Computed values

r2SCAN gives tetragonal SrHgF4 [P4/mmm] a V/N of 15.3 Å3/atom. SevenNet-l3i5+D3(BJ) (machine-learned potential) predicts that triclinic BaCaGe4O10 [P1] has a V/N of 12.3 Å3/atom. SOGGA11 gives Ca4NPTe [Cmcm] (on the lattice of Ca4NAsTe) a computed Eg^dir of 1.242 eV. PBEsol gives Ca2MgRh2 [Immm] (remark: without LO-TO splitting) a highest-frequency Γ mode without LO–TO splitting of 309 cm-1. PBEsol predicts that trigonal SrZrTeO6 [P312] has a single-crystal elastic constant C13 of 50.69 GPa, a single-crystal elastic constant C33 of 91.69 GPa, a single-crystal elastic constant C44 of 37.13 GPa, a Poisson's ratio νH in the Hill approximation of 0.302, a polycrystalline longitudinal elastic wave velocity vl of 5.412 km s⁻¹ and a transverse acoustic velocity vT in polycrystalline form of 2.881 km s⁻¹. In experiments on PtFe3 (Pm-3m), the volume is 14.49 Å³/atom (diffraction). HSE06 gives L12 PtFe3 [Pm-3m] a V/N of 13.5 Å3/atom. r2SCANh gives rhombohedral hexabromodisilane [R-3] (under 2 GPa) a computed energy band gap of 5.22 eV. LDA predicts that tetragonal MnPb2 [I4/mcm] (remark: not the ground state) has a bulk modulus B0 of 51 GPa. PET-MAD-S 1.6+D3(BJ) (machine-learned potential) gives Li3PTeSe3 [Cm] (+1.5% biaxial strain in the (100) plane) a V/N of 24.1 Å3/atom. r2SCAN predicts that orthorhombic ScAl3N4 [Amm2] (under 5 GPa) has a V/N of 11.1 Å3/atom. PBEsol gives orthorhombic CsAuCdSe2 [Cmme] a direction-averaged hole mass mh (harmonic mean) of 0.601 m_0, a G_VRH of 7.95 GPa, a Young's modulus (Voigt–Reuss–Hill average) of 21.04 GPa, a Poisson's ratio νH in the Hill approximation of 0.324 and a polycrystalline longitudinal elastic wave velocity vl of 2.138 km s⁻¹. Measurements on Y2C (R-3m) find a = 3.616, c = 17.965 Å. r2SCAN gives diyttrium carbide electride a unit-cell edge length a of 3.618 Å, a c-axis length of 18.39 Å, a crystal density of 4.536 g/cc, a nearest-neighbor distance averaged over all atoms of 2.486 Å, a minimum first-shell distance around C of 2.486 Å and a longest C bond length in the first coordination shell of 2.486 Å. HSE06 predicts that hexagonal ScZrN [P-6m2] has a V/N of 15.8 Å3/atom. HSE06 predicts that monoclinic GaIn3BAs5 [Cm] has a direction-averaged hole mass mh (harmonic mean) of 0.086 m_0 and a mixing energy relative to GaB4As5 and GaIn4As5 in the Cm structure of 108.2 meV atom⁻¹. HSE06 predicts that W6RhNi [Pm-3] has a density of states N(E) averaged over approximately EF ± 0.2 eV of 0.938 states/eV per atom. HSE06 gives orthorhombic TaW3 [Immm] (biaxially strained by -2% in the (001) plane) a lowest ω_opt(Γ) (< 0 if imaginary) of 144.2 cm-1. optB88-vdW gives tetragonal Cu2MnSiSe4 [I-42m] (in the unit cell of Cu2CdSiSe4) a computed energy band gap of 0.17 eV. r2SCAN gives Sc3InB4 [Pmmm] a unit-cell edge length a of 3.168 Å, a b lattice parameter of 3.570 Å, a c-axis length of 9.116 Å, a crystal density of 4.718 g/cc and a nearest-neighbor distance averaged over all atoms of 2.184 Å. PBEsol predicts that WMo2 [P-1] (-1.5% biaxial strain in the (010) plane) (remark: without LO-TO splitting) has a highest-frequency Γ mode without LO–TO splitting of 272 cm-1. HSE12s predicts that trigonal Pt2AgB [P-3m1] (remark: doubtful: it relaxed to a cell whose proportions differ from the given one's by over 8%) has a computed energy band gap of 0.00 eV. r2SCAN predicts that LaPdGe2Si [I4mm] (-1% biaxial strain in the (100) plane) has a density of states N(E) averaged over approximately EF ± 0.2 eV of 0.253 states/eV per atom, a total energy per atom referenced to zero strain of 1.232 meV atom⁻¹ and a mean biaxial stress (tension positive) of -1.263 GPa. HISS gives tetragonal V8MoWAl2 [I4/mmm] a density of states N(E) averaged over approximately EF ± 0.4 eV of 0.588 states/eV per atom and a mixing energy relative to V4MoAl and V4WAl in the P4/mmm structure of 1.623 meV atom⁻¹. WC predicts that orthorhombic ZrTiC2 [Pmmn] has a density of states N(E) averaged over approximately EF ± 0.2 eV of 0.155 states/eV per atom. r2SCAN gives orthorhombic Au2HgSiS2Se2 [Fmm2] a V/N of 23.8 Å3/atom. PBEsol predicts that tetragonal MgAg2SiS4 [I-4] has a single-crystal elastic constant C13 of 59.46 GPa, a single-crystal elastic constant C33 of 82.73 GPa, a single-crystal elastic constant C44 of 21.30 GPa, a Poisson's ratio νH in the Hill approximation of 0.379, a polycrystalline longitudinal elastic wave velocity vl of 4.829 km s⁻¹ and a transverse acoustic velocity vT in polycrystalline form of 2.132 km s⁻¹. SevenNet-0 (machine-learned potential) gives trigonal YScCu2Ga2 [P-3m1] (under 6 GPa) (remark: without LO-TO splitting) a highest-frequency Γ mode without LO–TO splitting of 218 cm-1. rVV10 gives triclinic Pb3Sn3Se2S4 [P1] a computed energy band gap of 0.66 eV. HSEsol predicts that orthorhombic ZnSc2In [Cmcm] has a V/N of 20.0 Å3/atom. HSE06 predicts that KHBr2 [R-3m] has an elastic Debye temperature θD of 89.04 K. AM05+U gives ZnSbO2I [P21/m] (remark: doubtful) a direction-averaged hole mass mh (harmonic mean) of 0.911 m_0. r2SCAN+D3(BJ)-ATM predicts that Lu2Sn2O7 [C2/m] has an average electron effective mass of 0.40 m_0. PBEsol+U predicts that orthorhombic GdCoSi3 [Fmm2] has a density of states N(E) averaged over approximately EF ± 0.4 eV of 0.312 states/eV per atom, a near-EF spin polarization of 3.85 % and a maximum site-projected spin moment of 6.889 μB.